DFT results

r²SCAN+D3(BJ) run on Ca-Sn compound Ca3Sn in P63/m, No. 176, (0001) slab, thickness t = 11.0 Å finished: work function φ = 3.07 eV
DFT-r2SCAN run on Zr-Ag-In compound Zr2AgIn in I4/mmm, No. 139, Ga_In, site fraction 1/8 finished: ΔE_sub = -0.26 eV
PET-OMAD-S (machine-learned potential) run on Sr-Al-Ga compound Sr4Al5Ga in Amm2, No. 38 finished: average volume per atom = 28.5 A^3/atom
DFT-PBEsol run on copper(I) tetracyanoborate (CuBC4N4) in P-43m, No. 215 finished: median energy of optical excitations = 7.080 eV
DFT-PBEsol run on Pd-Au-In compound Pd4AuIn in C2/m, No. 12, (010) slab, thickness t = 3.9 Å finished: electronic density of states near the Fermi level (within about 0.2 eV) = 0.776 states/eV per atom
HSE12s run on RbCrVCl6 (rubidium chromium vanadium chloride) in P312, No. 149, (11-20) slab, thickness t = 9.3 Å (remark: doubtful: the result may owe much to the strain of another method's geometry) finished: largest local spin magnetic moment μ_spin = 3.475 Bohr magnetons
r²SCAN+rVV10 run on CaRhGa3 in I4mm finished: heat of formation = -0.59 eV per atom
SevenNet-l3i5 (machine-learned potential) run on V-Cr-Mo-Al compound V6CrMo3Al2 in I4mm, No. 107 finished: polycrystalline shear wave velocity = 2.744 km s⁻¹, Debye temperature (elastic) = 379.9 K
DFT-HSE06 run on ZrO2 in C2/m finished: average volume per atom = 14.8 A^3/atom [lab value: ZrO2 (P21/c): volume 11.70 Å³/atom (diffraction)]
PET-OMAD-S (machine-learned potential) run on Ba-Sr-Pt-Ga compound BaSrPt2Ga2 in P-3m1, No. 164, (11-20) slab, thickness t = 6.5 Å finished: surface energy γ = 0.82 J/m²
DFT (LDA) run on HfPtNi4 in F-43m, Au substituting for Ni, 1 in 16 finished: electronic density of states near the Fermi level (within about 0.4 eV) = 1.102 states/eV per atom
PBEsol+DMFT run on Co-Cu-Al compound CoCuAl5 in R3m, No. 160 finished: largest lasting magnetic moment of any d shell in the paramagnetic regime = 0.334 Bohr magnetons, largest instantaneous d-shell magnetic moment = 1.389 Bohr magnetons, quasiparticle mass enhancement = 1.424